Computed values

PBE run on β-Sn3N4 (P63/m) (remark: doubtful) finished: VRH shear modulus G = 34.46 GPa, Young's modulus (Voigt–Reuss–Hill average) = 93.28 GPa, elastic constant C11 = 140.6 GPa, elastic constant C12 = 95.38 GPa, elastic constant C13 = 62.75 GPa, elastic constant C33 = 240.7 GPa; vs experimental value: Sn3N4 (γ, spinel, Fd-3m): shear modulus 64 GPa (nanoindentation)
HSE06 run on NaTiSSe (Pmm2), (001)-plane biaxial strain: +3% finished: total magnetic moment per atom = 0.25 Bohr magnetons per atom
PBE run on PbGe3 (P3m1) finished: formation energy = 0.20 eV per atom
GFN1-xTB (tight binding) run on gray tin (Sn) finished: V/N = 34.4 A^3/atom; vs experimental value: volume 34.19 Å³/atom (diffraction)
PBEsol run on CuCl (I41/amd), under uniaxial strain of +2.4% in the [100] direction, other dimensions fixed finished: energy difference ΔE with respect to the unstrained lattice = 0.406 meV/atom, axial stress under uniaxial loading (tensile positive) = 0.595 GPa
PBEsol run on Ga3AsSb2 (I-4m2), (001)-plane biaxial strain: -3% finished: average of the two in-plane principal stresses (tension taken as positive) = -3.084 GPa
PBEsol run on Hf4AlN3 (P63/mmc), (0001)-plane biaxial strain: -0.5% finished: V/N = 13.3 A^3/atom
PBEsol run on L12 YIn3 finished: minimum optical phonon frequency ω_min at the Γ point (imaginary modes negative) = 95.20 cm-1
PBE run on Fe5BSi2 (I4/mcm) finished: V/N = 10.4 A^3/atom
SevenNet-0 (machine-learned potential) run on MgHfTiO5 (Amm2) finished: VRH shear modulus G = 59.34 GPa, Young's modulus (Voigt–Reuss–Hill average) = 157.1 GPa, ν_VRH = 0.324, speed of sound (longitudinal, polycrystalline) = 6.469 km/s, polycrystalline shear wave velocity = 3.303 km/s, elastic Debye temperature θD = 473.2 K
LDA run on MgIr6Ga6 (P6/mmm), at p = 16 GPa finished: calculated bandgap energy = 0.00 eV
PBE run on Li2Pd3Ni3 (Pbam) finished: formation energy = -0.17 eV per atom
PBE0@PBE run on GeF2 (Pnma), (010)-plane biaxial strain: -1.5% finished: calculated direct gap Eg,dir = 6.360 eV
CHGNet 0.3.0 (machine-learned potential) run on NiZn5O6 (P3m1), (0001)-plane biaxial strain: -1% finished: energy difference ΔE with respect to the unstrained lattice = 1.238 meV/atom, average of the two in-plane principal stresses (tension taken as positive) = -1.621 GPa
HSE06@PBE run on Be3Zn3S4Se2 (Cm) finished: calculated direct gap Eg,dir = 3.955 eV
WC run on 4H-SnS2 finished: calculated bandgap energy = 0.96 eV; vs experimental value: band gap 2.22 eV (4-layer polytype, optical absorption)